Computed values

In₃P₂Sb [I4̄m2, no. 119], P = 1.5 GPa
functional: SevenNet-l3i5 (machine-learned potential)
cell volume per atom: 28.8 Å3/atom

stannite Cu₂ZnGeSe₄ [I4̄2m, no. 121], +3% (001) biaxial strain
functional: DFT-LDA
cell volume per atom: 21.2 Å3/atom
measured: unstrained Cu2ZnGeSe4 (I-42m): volume = 21.73 Å³/atom (diffraction)

brookite TiO2 [Pbca], -1.6% biaxial strain in the (010) plane
functional: Buckingham (force field)
cell volume per atom: 10.4 Å3/atom
measured: unstrained TiO2 (Pbca): volume = 10.72 Å³/atom (diffraction)

ZnAl2SnO6 [P-3m1]
functional: SevenNet-l3i5+D3(BJ) (machine-learned potential)
cell volume per atom: 11.2 Å3/atom